Calculated properties

We ran revTPSS on PtCu3 [Pm-3m] and found that its ΔH<sub>f</sub> is -0.13 eV/atom. Experiment gives it a formation enthalpy of -43.2 kJ/mol.

We ran LAK on sodium β-alumina (Al<sub>11</sub>NaO<sub>17</sub>) and found that its ΔH<sub>f</sub> is -3.20 eV/atom.

We ran RPA on klockmannite CuSe (on the r2SCAN structure) and found that its ΔH<sub>f</sub> is -0.20 eV/atom. When it is measured, the formation enthalpy is -39.5 kJ/mol (298 K).

We ran r2SCAN+rVV10 on Ruddlesden-Popper Ba<sub>3</sub>S<sub>7</sub>Zr<sub>2</sub> [P4<sub>2</sub>/mnm] and found that its ΔH<sub>f</sub> is -2.21 eV/atom.

We ran BEEF-vdW on Ag<sub>2</sub>Cs<sub>2</sub>S<sub>4</sub>Ti [P4<sub>2</sub>/mcm] and found that its ΔH<sub>f</sub> is -1.05 eV/atom.

When I<sub>2</sub>Mo [Cmce] is calculated with DFT-PBE (remark: it relaxed far from the starting structure), the ΔH<sub>f</sub> is -0.40 eV/atom. When I2Mo (Cmce) is measured, the formation enthalpy is -105 kJ/mol.

We ran r2SCAN+rVV10 on Na<sub>2</sub>O<sub>7</sub>Ti<sub>3</sub> [P2<sub>1</sub>/m] and found that its ΔH<sub>f</sub> is -3.06 eV/atom. Experimentally, it has a formation enthalpy of -850 kcal/mol (298 K).

When MnV2O4 [Fd-3m] is calculated with BLYP, the ΔH<sub>f</sub> is -2.19 eV/atom.

When α-MoO3 [Pnma] is calculated with DFT-HSE06 (remark: it relaxed far from the starting structure), the ΔH<sub>f</sub> is -1.85 eV/atom. In experiments on MoO3 (Pnma), the formation enthalpy is -745.3 kJ/mol (298 K, Kubaschewski thermochemical tables).

When Fe2Ge3 [P-4c2] is calculated with DFT-HSE06, the ΔH<sub>f</sub> is 0.16 eV/atom.

We ran HSEsol on KTiO(AsO4) [Pna21] and found that its ΔH<sub>f</sub> is -2.31 eV/atom.

We ran DFT-r2SCAN on α-CdO<sub>4</sub>S and found that its ΔH<sub>f</sub> is -1.53 eV/atom. In the lab, it shows a formation enthalpy of -925.9 kJ/mol (298 K).